Calculated properties

At the SCAN level, Ce3Ga3Ge2O10S3 (space group P-62c) shows a spin moment of Ce of 0.92 μB. According to DFT (PBE), Fe2TiO4 (space group Imma) has a lattice constant a of 5.867 Å, a lattice constant b of 6.020 Å and a lattice constant c of 8.572 Å. At the DFT (r2SCAN) level, PbVO3Cl (space group Pnma) shows a lattice constant a of 10.204 Å, a lattice constant b of 5.280 Å and a lattice constant c of 7.174 Å. Experimentally, it has a = 10.03, b = 5.273, c = 7.173 Å (295 K, powder X-ray diffraction, on the paper's own axes). According to r2SCAN+rVV10, marcasite-type OsP2 (space group Pnnm) has a cohesive energy of 5.84 eV per atom. At the vdW-DF2 level, brannerite-type MgV2O6 (space group C2/m) (remark: it relaxed far from the starting structure) shows a lattice constant a of 10.382 Å, a lattice constant b of 3.193 Å, a lattice constant c of 8.013 Å and a cell angle β of 112.61 degrees. As measured, MgV2O6 (C2/m) has a = 9.279, b = 3.502, c = 6.731 Å (powder, X-ray diffraction, on the paper's own axes). According to hybrid DFT (HSE06), inverse spinel CuFe₂O₄ (space group Imma) (r2SCAN-optimized structure) (remark: on the structure from r²SCAN, of the electrons alone, at long wavelengths) has a refractive index of 2.34 and a birefringence of 0.160. According to DFT (PBEsol), ScCu₂ (space group I4/mmm) has a volume of 14.5 Å³ per atom. According to HSE06+D3, YbB₆ (space group Pm-3m) has a Debye temperature of 640 K. When it is measured, the Debye temperature is 450 K (diffraction, x-ray).